Crystal, Symmetry, System, Functional, Volume [Å³ per atom], expt.
GaAlNAs, Pmm2, (001) plane strained biaxially by +2.25%, PBE, 16.9, -
Ti2Se2STe, P3m1, under 4 GPa pressure, LDA, 19.6, -
IrCo, R-3m, -, SevenNet-l3i5 (machine-learned potential), 12.7, -
SbNiSe3, C2/m, under 4.5 GPa pressure, rVV10, 21.8, -
TlNaCl2, P4/mmm, -, PBEsol, 23.7, -
PtAu, P4/mmm, -, PET-OMAD-S (machine-learned potential), 15.9, -
Re2WTiTe8, Pm, under 0.5 GPa pressure, PBE+D3(BJ), 23.9, -
cesium chloride, Pm-3m, (110) plane strained biaxially by -3%, PBE, 35.7, unstrained CsCl (Pm-3m): volume 34.84 Å³/atom (diffraction)
HfZrO4, I41/a, -, PBE, 11.4, -
In6CrO12, R-3, -, PBEsol+U, 12.0, -
cubic perovskite strontium molybdate(IV), -, -, PBEsol, 12.3, -
Hg3SeTe2, C222_1, -, PET-OMat-S (machine-learned potential), 34.8, -
Fe4Pt5Ni7, P-4m2, -, EAM (force field), 11.9, -
Na2CuClBr2, P3m1, -, PET-MAD-S 1.6 (machine-learned potential), 22.4, -
Ti3VWC5, R3m, -, r2SCAN, 9.9, -
ruthenium tetraboride, Pnnm, -, LDA, 7.9, -
BeCdSi2P4, I-4, under 12 GPa pressure, PBE, 17.1, -
anti-Ruddlesden–Popper Ca4As2O, -, under uniaxial strain of +1% in the [001] direction, MACE-MPA-0 (machine-learned potential), 23.4, -
CdZn4S3Se2, R3m, -, r2SCAN, 22.0, -
Ge7S3Se4, R3m, R3m order with 43% unlike pairs, MACE-MPA-0 (machine-learned potential), 22.5, -
Cs2NiBi2, Cmcm, -, PBE, 41.0, -
Se, Pm-3m, -, r2SCAN, 22.2, "Se (P21/c): volume 29.25 Å³/atom (150 K, diffraction)"
SnSiGe2, R-3m, +0.75% biaxial strain in the (0001) plane, MACE-MPA-0 (machine-learned potential), 25.4, -
RbCuTiN2, P-4m2, (110) plane strained biaxially by -1.6%, PET-OMat-S+D3(BJ) (machine-learned potential), 15.9, -